According to DFT (r2SCAN), Ga substituting for Zn in Cd3ZnS2Te2 (space group Cmm2) (1 in 4) has a unit cell dimension a of 8.642 angstrom, a unit-cell parameter b of 8.728 angstrom, a c lattice constant of 6.082 angstrom, an average bond length at the dopant site (4 nearest neighbors) of 2.535 angstrom and an atomic volume change ΔΩ/Ω0 of 1.107 %.
At the DFT (r2SCAN) level, K substituting for Ba in Ba2CaWO6 (space group I4/m) (1 in 6) shows a unit cell dimension a of 5.937 angstrom, a c lattice constant of 8.429 angstrom, an average bond length at the dopant site (12 nearest neighbors) of 3.017 angstrom and an atomic volume change ΔΩ/Ω0 of 0.175 %.
According to DFT-PBE, B substituting for C (site 1 of 6) in TiSi5C6 (space group P3m1) (5.56% B) has a unit cell dimension a of 3.137 angstrom, a c lattice constant of 15.62 angstrom, an average bond length at the dopant site (4 nearest neighbors) of 2.052 angstrom and an atomic volume change ΔΩ/Ω0 of 0.827 %.
According to PBE+D3(BJ), In2GaSe3 (space group Cm) has a unit cell dimension a of 19.98 angstrom, a unit-cell parameter b of 3.932 angstrom, a c lattice constant of 9.366 angstrom, a calculated density of 5.394 g/cc, an avg. NN distance rNN of 2.561 angstrom and a lattice angle β of the conventional cell of 116.1 deg.
At the DFT-PBE level, triiron silicide (Fe3Si) (space group #221) shows a unit cell dimension a of 3.583 angstrom, a calculated density of 7.061 g/cc, an avg. NN distance rNN of 2.534 angstrom and a shortest interatomic distance d_min of 2.534 angstrom. Measurements on Fe3Si (D0_3, Fm-3m) find a density of 7.25 g/cm³ (from lattice parameters).
At the DFT-PBEsol level, Fe substituting for Si (site 2 of 3) in SnSi3Ge4 (space group C2) (1 in 12) shows a unit cell dimension a of 8.060 angstrom, a unit-cell parameter b of 22.39 angstrom, a c lattice constant of 5.614 angstrom, an average bond length at the dopant site (4 nearest neighbors) of 2.326 angstrom and an atomic volume change ΔΩ/Ω0 of -0.656 %.
According to PBE+D3(BJ), an I atom occupying a Se lattice site in ordered GaSe0.25S0.75 (space group #156) (-2.4% biaxial strain in the (0001) plane, 1/4 doping) has a unit cell dimension a of 3.546 angstrom, a c lattice constant of 15.85 angstrom, an average bond length at the dopant site (3 nearest neighbors) of 2.751 angstrom and an atomic volume change ΔΩ/Ω0 of 0.119 %.
At the DFT-PBEsol level, MgCrO4 (space group Cmcm) shows a unit cell dimension a of 5.474 angstrom, a unit-cell parameter b of 8.330 angstrom and a c lattice constant of 6.361 angstrom. In experiments on MgCrO4 (Cmcm), a = 5.497, b = 8.368, c = 6.147 Å (diffraction, on the paper's own axes).
According to DFT-PBEsol, Cd2AsCl (space group #156) has a unit cell dimension a of 4.433 angstrom, a c lattice constant of 6.757 angstrom, a calculated density of 4.840 g/cc, an avg. NN distance rNN of 2.604 angstrom and a shortest interatomic distance d_min of 2.537 angstrom.
According to DFT-PBEsol, a Mg atom occupying an Al lattice site (next to 2 N) in In2Al2N3P (space group #25) (substituted fraction x = 1/8) has a unit cell dimension a of 3.402 angstrom, a unit-cell parameter b of 3.506 angstrom, a c lattice constant of 10.03 angstrom, an average bond length at the dopant site (2 nearest neighbors) of 2.097 angstrom and an atomic volume change ΔΩ/Ω0 of 0.686 %.
According to DFT-PBE, GaP (space group R-3m) has a unit cell dimension a of 3.883 angstrom and a c lattice constant of 19.30 angstrom.
According to DFT-PBE, In substituting for Si (site 1 of 2) in SnSi3O8 (space group C2/m) (1 in 9) has a unit cell dimension a of 8.930 angstrom, a unit-cell parameter b of 5.873 angstrom, a c lattice constant of 4.431 angstrom, an average bond length at the dopant site (6 nearest neighbors) of 2.115 angstrom and an atomic volume change ΔΩ/Ω0 of 6.547 %.
At the DFT-PBEsol level, Pt (space group Fm-3m) shows a unit cell dimension a of 3.917 angstrom, a calculated density of 21.57 g/cc, an avg. NN distance rNN of 2.769 angstrom and an average distance from Pt to its 12 nearest neighbors of 2.769 angstrom. In experiments on it, a = 3.92 Å (cubic) and the density is 21.5 g/cm³ (native platinum).
According to DFT-PBEsol, P substituting for S in PdSeS (space group Pca21) (1 in 8) has a unit cell dimension a of 6.884 angstrom, a unit-cell parameter b of 5.760 angstrom, a c lattice constant of 5.700 angstrom, an average bond length at the dopant site (3 nearest neighbors) of 2.332 angstrom and an atomic volume change ΔΩ/Ω0 of -6.581 %.
According to PBE+D3(BJ), TaMoSe4 (space group #187) has a unit cell dimension a of 3.353 angstrom and a c lattice constant of 12.65 angstrom.
At the DFT-PBE level, a substitutional Cl dopant in tellurium (Te) (space group #152) (substituted fraction x = 1/27) shows a unit cell dimension a of 4.600 angstrom, a c lattice constant of 5.781 angstrom, an average bond length at the dopant site (2 nearest neighbors) of 2.922 angstrom and an atomic volume change ΔΩ/Ω0 of -0.866 %.
At the DFT-PBEsol level, AgSi4 (space group #69) shows a unit cell dimension a of 4.934 angstrom, a unit-cell parameter b of 6.081 angstrom, a c lattice constant of 11.55 angstrom, a calculated density of 4.222 g/cc, an avg. NN distance rNN of 2.405 angstrom and a shortest interatomic distance d_min of 2.372 angstrom.
At the DFT-PBE level, In3PAsSb (space group #156) shows a unit cell dimension a of 4.426 angstrom, a c lattice constant of 10.88 angstrom, a calculated density of 5.149 g/cc, an avg. NN distance rNN of 2.662 angstrom and a shortest interatomic distance d_min of 2.592 angstrom.
At the DFT-PBEsol level, Ag substituting for Zn in Na2MgZnAs2 (space group P-4m2) (under -2% of biaxial strain in the (001) plane, 1 in 4) shows a unit cell dimension a of 4.138 angstrom, a c lattice constant of 7.265 angstrom, an average bond length at the dopant site (8 nearest neighbors) of 2.795 angstrom and an atomic volume change ΔΩ/Ω0 of 0.912 %.
According to DFT (r2SCAN), Ru5Pt (space group #59) has a unit cell dimension a of 2.724 angstrom, a unit-cell parameter b of 12.93 angstrom, a c lattice constant of 4.712 angstrom, a calculated density of 14.02 g/cc, an avg. NN distance rNN of 2.630 angstrom and a shortest interatomic distance d_min of 2.590 angstrom.
According to PBE+D3(BJ), an I atom occupying a Se lattice site in ordered InSe0.5S0.5 (space group #160) (substituted fraction x = 1/7) has a unit cell dimension a of 4.004 angstrom, a c lattice constant of 24.61 angstrom, an average bond length at the dopant site (3 nearest neighbors) of 2.974 angstrom and an atomic volume change ΔΩ/Ω0 of 2.602 %.
According to DFT (r2SCAN), a Ni atom occupying a Pd lattice site in FePdSi4 (space group #166) (substituted fraction x = 1/4) has a unit cell dimension a of 3.861 angstrom, a c lattice constant of 19.09 angstrom, an average bond length at the dopant site (8 nearest neighbors) of 2.343 angstrom and an atomic volume change ΔΩ/Ω0 of -3.288 %.
At the DFT (LDA) level, a Cl atom occupying a S lattice site (site 2 of 3) in ordered SnS1.75Se0.25 (space group #160) (substituted fraction x = 1/14) shows a unit cell dimension a of 7.353 angstrom, a c lattice constant of 17.62 angstrom, an average bond length at the dopant site (3 nearest neighbors) of 2.739 angstrom and an atomic volume change ΔΩ/Ω0 of 0.206 %.
According to DFT (r2SCAN), Ti7Nb3Si6 (space group #189) has a unit cell dimension a of 7.485 angstrom and a c lattice constant of 5.103 angstrom.